DFT results

compound; symmetry; case; method; remark; result; measured
Cu3TaSe2S2; No. 35; +1% biaxial strain in the (001) plane; PBE; -; "energy relative to the unstrained cell 2.227 meV/atom; mean in-plane stress, positive in tension 0.954 GPa"; -
B2 IrAl; No. 221; -; revTPSS; doubtful; density of states within about 0.2 eV of the Fermi level 0.250 states/eV per atom; -
Nb3WO8; No. 10; -1% biaxial strain in the (001) plane; PBE; -; volume 11.7 Å³/atom; -
LiBiTi2O6; R3; -2% biaxial strain in the (0001) plane; r2SCAN; doubtful; electron effective mass 1.76 m_e; -
VNiSi; F-43m; -; PBEsol; -; volume 13.3 Å³/atom; -
HfGe3O8; C2/m; on the lattice of HfTi3O8; PBEsol; -; calculated band gap 1.24 eV; -
Rh3Cu3Sn2; R-3m; -; PBEsol; doubtful: it includes the strain energy of another functional's geometry; formation energy -0.07 eV/atom; -
ZrTe; No. 187; -0.75% biaxial strain in the (0001) plane; PBE; -; "energy relative to the unstrained cell 1.118 meV/atom; mean in-plane stress, positive in tension -0.918 GPa; mean Fermi velocity 2.648 10⁵ m/s"; -
thortveitite-type Cd2As2O7; C2/m; -; CHGNet 0.3.0 (machine-learned potential); -; volume 14.5 Å³/atom; volume 13.55 Å³/atom (293 K, diffraction)
GaN; No. 194; -; LDA; -; calculated band gap 1.18 eV; GaN (P63mc): band gap 3.39 eV (bulk)
In3Ga3P4As2; No. 8; -; GFN1-xTB (tight binding); -; volume 24.3 Å³/atom; -
CePd2Ga2; No. 129; -0.75% biaxial strain in the (110) plane; PET-OMat-S (machine-learned potential); -; "energy relative to the unstrained cell 0.081 meV/atom; mean in-plane stress, positive in tension -0.108 GPa"; -
Ge3Si; R3m; +1.2% shear strain between [0001] and [11-20]; Tersoff (force field); -; lowest optical phonon at the zone centre (negative if imaginary) 119.0 cm⁻¹; -
HfZr2CN2; No. 12; +1% biaxial strain in the (001) plane; PBEsol; -; volume 12.1 Å³/atom; -
CuCl2; -; ultrathin sheet, +0.5% biaxial strain in its plane; PBEsol; doubtful; "energy relative to the unstrained cell 0.215 meV/atom; mean in-plane stress, positive in tension 0.188 N/m"; -
Mg14CuCoO16; No. 123; -3% biaxial strain in the (001) plane; PET-OMat-S (machine-learned potential); -; volume 9.3 Å³/atom; -
ordered Cd0.5Zn0.5Te; No. 156; +3% biaxial strain in the (0001) plane; r2SCAN; -; lowest optical phonon at the zone centre (negative if imaginary) 36.61 cm⁻¹; -
W2MoSi6; No. 21; +1% uniaxial strain along [001], other dimensions held; PBE; -; "mean distance to the nearest neighbour 2.591 Å; shortest distance from Mo to its first shell of neighbours 2.600 Å; longest distance from Mo to its first shell of neighbours 2.695 Å"; -
CuAu-ordered Ga0.5Al0.5As; No. 115; +3% uniaxial strain along [100], other dimensions held; LDA; -; "hole mass (harmonic mean over directions) 0.136 m_e; energy relative to the unstrained cell 8.383 meV/atom; uniaxial stress, positive in tension 3.927 GPa"; -
β-brass (CuZn); -; -; LDA; -; density of states within about 0.2 eV of the Fermi level 0.245 states/eV per atom; -
monoclinic InSe; No. 12; +0.75% uniaxial strain along [010]; PBE+D3; -; volume 27.1 Å³/atom; -
Ru4PbSi3; No. 146; -; PBE; doubtful: it includes the strain energy of another functional's geometry; formation energy -0.18 eV/atom; -
Ga5AlAs6; No. 115; at 6 GPa; AM05; -; hole mass (harmonic mean over directions) 0.146 m_e; -
Nb3GeO8; P4/mmm; -; vdW-DF-C09; doubtful: it includes the strain energy of another functional's geometry; formation energy -2.45 eV/atom; -
HfSiO4; Fmmm; on the lattice of TiSiO4; PBEsol; -; electron effective mass 0.73 m_e; -
Sc3Al2N5; C2/m; -; MACE-MPA-0 (machine-learned potential); -; bulk modulus 216 GPa; -
wurtzite BP; -; -; WC; -; calculated band gap 0.87 eV; BP (F-43m): band gap 2.0 eV (300 K)
B2 PdCu; No. 221; -; MACE-MPA-0 (machine-learned potential); -; volume 13.8 Å³/atom; volume 13.34 Å³/atom (diffraction)
trigonal Se; P3221; -; PBEsol; -; "elastic constant C33 103.2 GPa; elastic constant C44 38.42 GPa; Poisson's ratio (Hill average) 0.224; longitudinal speed of sound in a polycrystal 3.191 km/s; transverse speed of sound in a polycrystal 1.904 km/s; elastic Debye temperature 217.4 K"; "C33 83.6 GPa (at room temperature, on a single crystal), C44 14.9 GPa (hexagonal, single crystal, 300 K), Poisson's ratio 0.27 (from measured elastic constants, ultrasonic), longitudinal speed of sound 3350 m/s (293 K), Debye temperature 150 K (hexagonal); Se (amorphous): transverse speed of sound 0.96 km/s (290 K)"
zinc-blende SiGe; F-43m; -; PET-OMAD-S (machine-learned potential); -; "shear modulus (Hill average) 46.46 GPa; Young's modulus (Hill average) 116.0 GPa; elastic constant C11 121.0 GPa; elastic constant C12 54.40 GPa; elastic constant C44 58.06 GPa"; -
HfZrO4; P-4m2; -1% biaxial strain in the (001) plane; RPBE; -; "energy relative to the unstrained cell 4.031 meV/atom; mean in-plane stress, positive in tension -5.372 GPa"; -
K2PdC2; No. 164; -; WC; -; electron effective mass 0.37 m_e; -